First-principles data

## In3Te2S, two-dimensional structure
HSE06@PBE results
theoretical electronic band gap: 1.68 eV

## ordered InTe0.5Se0.25S0.25 (Pm, no. 6), two-dimensional structure, 2 layers
PBE+D3(BJ) results
EA: 4.37 eV

## SnPbSeTe (P4/nmm), neutral Sn vacancy, 32-atom cell, from the pure elements
rev-vdW-DF2 results
E_form: 1.08 eV

## GaPt2Sb (Pmn21, no. 31), (100) slab, 7.6 Å film
DFT-PBEsol results
surface energy per unit area: 1.19 J m-2

## Al5Cu2Rh5Ti2 (P4mm, no. 99)
DFT-PBE results
total magnetic moment per atom: 0.02 μ_B/atom

## ordered NiGe0.5Si0.5 (Pmm2, no. 25), (110) slab, 9.1 Å film
DFT-PBE results
DOS within ~0.2 eV of EF: 0.288 states/eV per atom

## ordered Ga0.25Al0.75N (Pmn21, no. 31), (100) slab, 6.3 Å film
PBE0@PBE results
EA: 2.61 eV

## ordered Zr0.25Hf0.75O2 (Cmmm, no. 65), (100) slab, 10.3 Å film
DFT-r2SCAN results
EA: 4.15 eV

## B6AsP2Sb3 (P31m, no. 157)
DFT-PBEsol results
E_mix (ref. B2PSb and B2AsSb, both P3m1): -5.375 meV atom⁻¹

## NiCo3Si8 (Fmmm, no. 69), Ru substitutional on Co (Ru_Co) (site 2 of 2), 1 in 6
DFT-PBEsol results
remark: doubtful: it includes the strain energy of another functional's geometry
substitutional energy: 0.70 eV

## ordered GeS0.2Se0.2Te0.6 (Cm, no. 8), (010) slab, 8.2 Å film
SevenNet-l3i5 (machine-learned potential) results
surface energy per unit area: 0.23 J m-2

## FeOCl-type titanium nitride bromide
vdW-DF-C09 results
volume per atom: 17.9 A^3/atom
measured: volume 18.26 Å³/atom (diffraction)